Task: estimate the PBEsol+DMFT result for BaPd2Sn2 [P-1].
Answer: largest long-lived d-shell local moment in the paramagnetic state 0.011 μ_B, maximum instantaneous local moment of a d shell 0.630 μ_B and quasiparticle mass enhancement factor m*/m_b 1.006

Q: What does PBEsol give for LaRhF6 [R-3] (remark: without LO-TO splitting)?
A: The highest optical phonon frequency at Γ is 598 cm^-1.

Q: What does PBEsol give for InAl3PAs3 [Pmm2] (under uniaxial strain of -2% in the [010] direction) (remark: without LO-TO splitting)?
A: The highest optical phonon frequency at Γ is 417 cm^-1.

Q: What does r²SCAN give for Ag3BiS4 [C2/m]?
A: The electronic density of states near the Fermi level (within about 0.2 eV) is 0.375 states/eV per atom.

Q: What does PBEsol give for HfNbMo2N4 [P2/m]?
A: The electronic density of states near the Fermi level (within about 0.2 eV) is 0.407 states/eV per atom, the G_Hill is 193.5 GPa, the Young's modulus (Voigt–Reuss–Hill average) is 486.4 GPa, the polycrystalline Poisson's ratio ν (Hill average) is 0.257, the polycrystalline longitudinal sound velocity is 7.566 km/s and the v_t (polycrystal) is 4.327 km/s.

Q: What does PET-OMAD-S (machine-learned potential) give for KRhSe2 [R-3m]?
A: The lowest zone-center optical phonon frequency (negative if imaginary) is 100.7 cm^-1.

Q: What does r²SCAN give for KBr2 [C2/m] (under biaxial strain of +1.5% in the (100) plane)?
A: The atomic volume is 40.0 Å^3/atom.

Task: estimate the r2SCAN-L result for 2H-silicon carbide (under biaxial strain of +1.6% in the (11-20) plane).
Answer: energy difference ΔE with respect to the unstrained lattice 8.768 meV per atom and ⟨σ_∥⟩ (tension positive) 8.554 GPa

Task: estimate the optB88-vdW result for YRhAuCu [Pmmm].
Answer: electronic density of states near the Fermi level (within about 0.2 eV) 0.141 states/eV per atom

Q: What does r²SCAN give for Pt2NiIn [P4/mmm] (remark: without LO-TO splitting)?
A: The highest optical phonon frequency at Γ is 201 cm^-1.

Q: What does PET-MAD-S 1.6 (machine-learned potential) give for MgCd3S3Se [P3m1] (at 1 GPa)?
A: The lowest zone-center optical phonon frequency (negative if imaginary) is 30.94 cm^-1.

Q: What does r²SCAN give for Ag8In3Sn [Imm2]?
A: The mean nearest-neighbour (NN) distance of tin for a coordination number of 12 is 3.033 Å.

Measurements on BiSeI (Pnma) find a density of 7.16 g/cm³ (298 K, X-ray).
Task: estimate the r2SCAN+D3(BJ) result for bismuth selenoiodide [C2/m].
Answer: crystal density 6.834 g cm⁻³, mean nearest-neighbour distance 2.906 Å, a-axis length 13.20 Å, length of lattice vector b 4.181 Å, cell parameter along the c axis 9.104 Å and lattice angle β of the conventional cell 126.6 degrees

Experiment gives SrAu2O4 (I41/a) a volume of 13.88 Å³/atom (diffraction).
Task: estimate the r²SCAN result for SrAu2O4 [I41/a].
Answer: atomic volume 14.0 Å^3/atom

Q: What does HSE06 give for Cu2InSb2 [P-3m1] (cell parameters taken from Zn2InSb2)?
A: The electronic density of states near the Fermi level (within about 0.2 eV) is 0.400 states/eV per atom.

Q: What does MS1 give for Mg2BC2 [I4/mmm]?
A: The electronic density of states near the Fermi level (within about 0.4 eV) is 0.186 states/eV per atom.

Q: What does PET-MAD-S 1.6 (machine-learned potential) give for Al5P3BiSb [R3m] ([1-100]–[0001] shear strain: +3.6%) (remark: without LO-TO splitting)?
A: The highest optical phonon frequency at Γ is 448 cm^-1.

Task: estimate the r2SCAN+SOC result for PdPtAgIn [I4/mmm].
Answer: atomic volume 16.7 Å^3/atom

Task: estimate the r²SCAN result for Mg2CdHgS2Se2 [Pmm2] (under biaxial strain of +1.5% in the (010) plane).
Answer: atomic volume 26.3 Å^3/atom

Task: estimate the r²SCAN result for AuRhO2 [P63/mmc].
Answer: calculated lowest direct bandgap 1.452 eV

Task: estimate the r²SCAN result for Ru3Ni2 [Cmmm].
Answer: electronic density of states near the Fermi level (within about 0.2 eV) 1.266 states/eV per atom, G_Hill 126.8 GPa, Young's modulus (Voigt–Reuss–Hill average) 331.2 GPa, polycrystalline Poisson's ratio ν (Hill average) 0.306, polycrystalline longitudinal sound velocity 6.344 km/s and v_t (polycrystal) 3.354 km/s

Task: estimate the PBEsol result for TaRu7 [P-6m2].
Answer: stiffness matrix element C33 626.8 GPa, stiffness matrix element C44 91.18 GPa, polycrystalline Poisson's ratio ν (Hill average) 0.310, polycrystalline longitudinal sound velocity 6.138 km/s, v_t (polycrystal) 3.221 km/s and θ_D from the mean sound velocity 446.6 K

Q: What does HSE06 give for Ir2PtCuAl4 [C222]?
A: The compression modulus is 203 GPa.

Q: What does r²SCAN give for barium nickelate [P63mc] (under uniaxial strain of +0.8% in the [1-100] direction) (remark: without LO-TO splitting)?
A: The highest optical phonon frequency at Γ is 647 cm^-1.